Simulation summary

HISS predicts that Au₄Ag₃ (I4/mmm) has a volume of 17.6 Å³/atom. DFT (PBEsol) gives CuGaSnTe₄ (I4̄) a volume of 30.1 Å³/atom. TM predicts that CoB (cobalt monoboride) (Pnma) (+3% (010) biaxial strain) has a volume of 7.8 Å³/atom. Experimentally, unstrained CoB (Pnma) has a volume of 7.86 Å³/atom (diffraction). HSEsol gives Ir₄PdAuZn₆ (I4/mmm) a volume of 13.6 Å³/atom. optB88-vdW predicts that alpha-magnesium sesquicarbide has a volume of 12.6 Å³/atom. r2SCAN meta-GGA predicts that Sc₆Zn₂HgAl₃ (Cmmm) has a volume of 19.4 Å³/atom. DFT-LDA predicts that GaAl2BSb4 (Amm2) has a volume of 25.4 Å³/atom. DFT (PBEsol) gives Ta₅Ni₂ (I4/mmm) a volume of 15.6 Å³/atom. HSE06 hybrid DFT gives CrFe₂Pd₂ (I4/mmm) (remark: doubtful) a volume of 14.5 Å³/atom. r2SCAN+rVV10 gives TiMoReS₆ (Cm) a volume of 18.1 Å³/atom. r2SCAN meta-GGA predicts that Na₂ScMnSe₄ (P2/m) has a volume of 22.2 Å³/atom. PET-OMat-S (machine-learned potential) predicts that K₂Li₂ZrSe₄ (C2/m) has a volume of 24.9 Å³/atom.